Simulation summary

[PBE+D3(BJ)] SrZrTe6 in Amm2: formation enthalpy = -0.71 eV/atom
[PET-MAD-S 1.6+D3(BJ) (machine-learned potential)] SnPtS4 in P2/m, #10 (remark: without LO-TO splitting): highest-frequency Γ mode without LO–TO splitting = 338 cm⁻¹
[PBE+D3(BJ)] Bi2O2Se in I4/mmm, (101) surface, 11.1 Å film: calculated band gap = 1.32 eV
[PBE+D3(BJ)] α-germanium nitride, neutral N vacancy (V_N) (site 3 of 4), 28-atom cell (remark: doubtful): net μ_spin per cell = 0.498 Bohr magnetons, largest atomic spin magnetic moment = 0.096 Bohr magnetons
[PET-OMat-S (machine-learned potential)] Mg2CdC3N6 in C2/m, #12: bulk elastic modulus = 90 GPa
[WC] TaCu in R-3m, (11-20) surface, 5.5 Å film: work function Φ = 3.83 eV
[PBEsol] NiFe, film with its surfaces parallel to the (110) planes, about 9 Å thick ({100} on the underlying cubic axes), with Mn for the outermost Fe: total magnetic moment per atom = 1.85 μ_B/atom
[PBE] Hf2SnGeO8 in I-4m2, #119 (remark: doubtful): m_h* (harmonic average over directions) = 1.668 m0
[MEAM (force field)] Pd5Cu2 in C2/m (remark: without LO-TO splitting): highest-frequency Γ mode without LO–TO splitting = 210 cm⁻¹
[r²SCAN] Fe2TeSO8F2 in C2, #5, neutral O vacancy (V_O) (site 3 of 4), 28-atom cell: net μ_spin per cell = 0.000 Bohr magnetons, largest atomic spin magnetic moment = 3.909 Bohr magnetons
[r²SCAN] hexagonal yttria in P-3m1, #164: unit-cell edge length a = 3.656 Å, lattice parameter c = 5.846 Å, theoretical density = 5.542 g/cm3, mean distance to the closest neighbouring atom = 2.270 Å, average distance between Y and its 7 nearest neighbours = 2.373 Å; vs experiment: Y2O3 (Ia-3): density 5.01 g/cm³ (theoretical density)
[PBEsol] RuIrZnSn in P4mm: lowest optical phonon frequency at Γ (imaginary shown as negative) = 94.14 cm⁻¹
[PW91] PtPd2 in I4/mmm, #139, (001) slab, 5.9 Å film: electronic density of states near the Fermi level (within about 0.2 eV) = 2.238 states/eV per atom
[PBE] SnSiO4 in P21, neutral Sn-on-Si antisite, 24-atom cell, from the pure elements: defect formation enthalpy ΔH_f = 4.71 eV
[PBE+D3] beta-GaSe in P63/mmc, sheet, 1 layer: VBM depth below vacuum = 5.85 eV; vs experiment: GaSe (P-6m2): ionisation energy 5.4 eV (ultraviolet photoemission in ultrahigh vacuum)
[LDA] SnGeO4 in Cmmm, #65, (010) slab, 9.8 Å film: calculated direct band gap = 0.929 eV
[PBE] rock salt niobium monocarbide in Fm-3m, #225, (110) slab, 11.0 Å film (remark: doubtful: it includes the strain energy of another functional's geometry): surface energy σ = 3.01 J m⁻²; vs experiment: NbC (Fm-3m): mean surface energy 2.35 J/m²
[HSE06@PBE] wurtzite-derived zinc silicon nitride, (100) slab, 13.1 Å film: calculated direct band gap = 3.541 eV
[PBE] Ti2C in Fd-3m: cell volume per atom = 13.4 Å3/atom
[PBEsol] Zn2GaAl3O8 in P1, #1, neutral Al antisite on the Zn site (Al_Zn) (site 2 of 2), 28-atom cell, from the pure elements: defect formation enthalpy ΔH_f = -1.90 eV
[rev-vdW-DF2] Hf2CSi in Pmn21: electronic density of states near the Fermi level (within about 0.4 eV) = 0.435 states/eV per atom
[r²SCAN] half-Heusler TiPtGe in F-43m, (110) surface, 10.5 Å film: VBM depth below vacuum = 4.38 eV
[RPBE] CoNb3S6 in P6_322, #182 (remark: doubtful: it includes the strain energy of another functional's geometry): formation enthalpy = -0.89 eV/atom
[HSE06@PBE] SnGeSi4N8 in Pm, C substituting for N (site 3 of 8), 1 in 16: calculated energy of the lowest unoccupied state relative to the highest occupied state = 2.119 eV, net μ_spin per cell = 1 Bohr magnetons, largest atomic spin magnetic moment = 0.230 Bohr magnetons